First-principles data

2H-lead iodide
functional: PBE0
theoretical smallest direct gap: 3.539 eV
measured: band gap = 2.32 eV (298 K, direct)

aluminum antimonate (P3121, trigonal)
functional: DFT (PBEsol)
remark: doubtful: it includes the strain energy of another functional's geometry
E_form: -1.93 eV atom⁻¹

In3GaAl2N6 (Cm, monoclinic), -3% uniaxial strain parallel to [100]
functional: DFT (PBEsol)
longest N bond length in the first coordination shell: 2.173 Å
mean transverse strain ε_trans: 0.839 %

SiSn (Cm), +0.75% biaxial strain in the (001) plane
functional: GFN1-xTB (tight binding)
atomic volume: 26.9 Å3/atom

wurtzite CdSe (P63mc)
functional: DFT (PBE)
cell parameter a: 4.374 Å
length of lattice vector c: 7.142 Å
ρ_calc: 5.371 g cm⁻³
mean nearest-neighbor separation: 2.677 Å
measured: a = 4.299, c = 7.011 Å (wurtzite), density = 5.66 g/cm³

hydrophilite (calcium chloride), (100) in-plane biaxial strain of -2%
functional: DFT (PBEsol)
lowest ω_opt(Γ) (< 0 if imaginary): 47.83 cm-1
one-third of the trace of the high-frequency dielectric tensor: 2.921
mean long-wavelength refractive index: 1.709
measured: unstrained CaCl2 (hydrophilite, Pnnm): refractive index = 1.605 (at 589 nm)

chalcopyrite ZnGeAs2 (I-42d), +0.5% uniaxial strain along [001]
functional: DFT-LDA
atomic volume: 22.2 Å3/atom
measured: unstrained ZnGeAs2 (I-42d): volume = 22.40 Å³/atom (diffraction)

ZrAg3B2 (P6/mmm, hexagonal)
functional: DFT (PBE)
theoretical band gap: 0.00 eV

La2MnAlO6 (P4/mmm), at 4 GPa
functional: DFT (PBEsol)
DOS within ~0.2 eV of E_F: 0.235 states/eV per atom
maximum local spin moment: 2.962 μ_B

CaBeTiPb2 (P4/nmm)
functional: DFT (PBEsol)
DOS within ~0.2 eV of E_F: 0.609 states/eV per atom
spin polarization near the Fermi level: -15.14 %
maximum local spin moment: 0.793 μ_B

PbRuO3 (Pm-3m, cubic)
functional: DFT-LDA
DOS within ~0.2 eV of E_F: 0.710 states/eV per atom
spin polarization near the Fermi level: 1.95 %
maximum local spin moment: 0.772 μ_B

Cd2MgZnSe4 (P2221, orthorhombic)
functional: DFT (PBEsol)
atomic volume: 26.1 Å3/atom